First-principles data

B3 aluminum monophosphide, (110)-oriented surface, 7.8 Å thick layer by DFT (PBE) → electron affinity 4.32 eV
VNi2, (010) slab, approximately 7 Å thick by AM05 → theoretical band gap 0.00 eV
zincblende gallium monophosphide (space group #216), (110)-oriented surface, 11.6 Å thick layer by DFT (PBEsol) → electron affinity 4.28 eV; vs expt.: electron affinity 3.74 eV ((110) face, photoemission ionisation energy less the band gap)
HfTiN2 (space group P3m1) by DFT (PBE) → density of states within about 0.4 eV of the Fermi level 0.351 states/eV per atom